Simulation summary

Sr5Ga6O14 (strontium gallium oxide) (No. 14), Zr dopant on a Sr site | r²SCAN, against HSE06's band edges | depth of the donor charge transition level from the CBM: 1.16 eV | depth ΔE of the deepest defect level from the closer of Ec and Ev: 1.16 eV
Fe-Al compound Fe8Al3 (No. 12) | DFT-r2SCAN | average volume per atom: 12 Å^3/atom
Hf2N (Pnnm), (111) surface | DFT-r2SCAN | work function Φ: 4.0 eV
LiHf2Al5 (Pbam) | DFT-r2SCAN | phonon-limited resistivity at 300 K along the most conductive direction (r2SCAN): 9.30 uOhm cm | resistivity ratio of the least conductive to the most conductive direction at the r2SCAN level: 1.09 | phonon contribution to the resistivity at 77 K (Ziman formula, r2SCAN meta-GGA): 1.10 uOhm cm | temperature coefficient of resistivity (TCR) due to electron-phonon scattering at 300 K, calculated with r2SCAN: 0.393 % per K | r2SCAN Drude scattering time τ at 300 K: 21.0 fs | intraband plasma energy at the r2SCAN level: 4.93 eV
Zr-Cu-Al compound Zr2CuAl5 (No. 55) | DFT-r2SCAN | mass density: 4.77 g/cm3 | ΔE vs. competing phases: 1 meV per atom | cohesive energy per atom: 4.68 eV atom⁻¹ | total DOS at the Fermi energy: 0.26 per eV per atom
D03-ordered CoFe3, interstitial H | DFT-r2SCAN | interstitial hydrogen binding energy: -0.32 eV | change in cell volume induced by one extra hydrogen atom: 2.6 Å^3
Pt7Au (Fm-3m), interstitial He | DFT-r2SCAN | interstitial helium binding energy: -4.50 eV | change in cell volume induced by one extra helium atom: 11.0 Å^3 | He-induced change in net cell magnetic moment (one atom added): 0.00 μ_B
L12 Pd3Y (No. 221), neutral Pd vacancy defect | r²SCAN with the RPA's correction | palladium vacancy energy E_vac with the random-phase approximation (RPA) correction: 1.79 eV
Mn-Ag-Zn compound Mn2AgZn9 (No. 123) | DFT-r2SCAN | calculated energy band gap: 0.0 eV
La9Bi5O5 (lanthanum bismuth oxide) (No. 85), (001) surface | DFT-r2SCAN (remark: on (001), next to La) | activation barrier Ea for NH3(ads) dissociation calculated with the r2SCAN functional: 1.36 eV | activation barrier Ea for dissociative adsorption of NH3(g) calculated with the r2SCAN functional: 0.62 eV | E_ads(dissociated NH3, adjacent fragments, r2SCAN): -1.36 eV | energy of the NH3 dissociation transition state with the r2SCAN functional: 0.624 eV
BaInSnH (barium indium tin hydride) (No. 156) | DFT-HSE06 | calculated energy band gap: 0.8 eV
Hf18SiC12O5 (No. 8), spin-restricted | DFT-r2SCAN | mass density: 12.60 g/cm3 | cohesive energy per atom: 7.79 eV atom⁻¹ | total DOS at the Fermi energy: 0.199 per eV per atom
SrLaInO4 (strontium lanthanum indium oxide) (No. 29), (100) surface | the study of adsorption in HSE06+D4 (starting from r²SCAN's structures) | energy change on fluorine adsorption using the HSE06 hybrid functional with Grimme's D4 dispersion: 0.383 eV
Y5Fe2Te2 (Cmcm), no spin | DFT-r2SCAN | average volume per atom: 27 Å^3/atom; vs observed: Y5Fe2Te2 (Cmcm): volume 25.20 Å³/atom (diffraction)
TiZn16Ge15As8P24 (P1) | r²SCANh | total magnetic moment per atom: 0.0 μB per atom
Lu-Pd-Ga compound LuPdGa (No. 62) | DFT-r2SCAN | mass density: 10.40 g/cm3 | ΔE vs. competing phases: -54 meV per atom | cohesive energy per atom: 4.66 eV atom⁻¹ | total DOS at the Fermi energy: 0.50 per eV per atom
Mn2GeI6 (P-31m) | r²SCAN+U+rVV10 | barrier height for layer gliding: 1.12 meV Å⁻² | interlayer slip barrier (harder-to-shear interface if there are two): 1.12 meV Å⁻²
BaAg2SnS4 (barium silver tin sulfide) (No. 23), (001) surface | r²SCAN+rVV10 | E_surf: 0.5 J m-2
Bi15Sc16RuS48 (bismuth scandium ruthenium sulfide) (No. 146), (0001) surface | DFT-r2SCAN | E_surf: 0.5 J m-2
Sc5SbSe5 (No. 12) | DFT-r2SCAN | formation energy from the elements: -1.8 eV atom⁻¹
zinc-blende InAs | a search for surface states (r²SCAN+rVV10) | calculated in-gap extent of unoccupied surface states below the bulk CBM: 0.00 eV | calculated in-gap extent of occupied surface states above the bulk VBM: 0.00 eV | calculated portion of the bandgap spanned by surface states: 0.00 eV
HfNi4P2 (hafnium nickel phosphide) (No. 136) | DFT-r2SCAN | shear modulus G: 87 GPa | Young's modulus E: 230 GPa
AgSn2As3 (silver tin arsenide) (No. 9) | r²SCAN+rVV10 | shear modulus G: 23 GPa | Young's modulus E: 60 GPa
Gd-Hf-Rh compound GdHfRh2 (No. 225) | DFT-r2SCAN | spin polarization of the current (negative for minority spin): 0.00 % | smallest principal value of the plasma frequency tensor: 5.98 eV | ħω_p (largest principal component): 5.98 eV | ρλ product: 9.0 10⁻¹⁶ Ω m² | ρλ along the best axis: 9.0 10⁻¹⁶ Ω m² | ρ × λ (worst-case axis): 9.0 10⁻¹⁶ Ω m²